DFT results

| Formula | Symmetry | Theory | Enthalpy of formation [eV per atom] | experiment |
|---|---|---|---|---|
| Pd2B | Pnnm, No. 58 | r2SCAN | -0.28 | - |
| KHS3 | P21, No. 4 | r2SCAN+rVV10 | -0.53 | - |
| Fe13Ga3 | Amm2, No. 38 | r2SCAN | -0.08 | - |
| Ba3Y2O5F2 | I4/mmm, No. 139 | r2SCAN | -3.58 | - |
| rock-salt lead telluride | - | rev-vdW-DF2 | -0.39 | formation enthalpy -70.6 kJ/mol (at 298 K) |
| FeCo3Ge | Cmcm, No. 63 | r2SCAN | -0.13 | - |
| Mg3MnNi2 | Fd-3m, No. 227 | r2SCAN | -0.17 | - |
| Mg2CdTeSe2 | Cmc21, No. 36 | HSEsol | -1.08 | - |
| Hf15SiO32 | P-4m2, No. 115 | r2SCAN+rVV10 | -3.76 | - |
| (NH4)2Cu(C2O4)2 | P21/c, No. 14 | r2SCAN+rVV10 | -0.90 | - |
| Li5PS | P4/mmm, No. 123 | r2SCAN | -1.05 | - |
| CuC4H4O4·H2O | Pmn21, No. 31 | r2SCAN+rVV10 | -0.75 | - |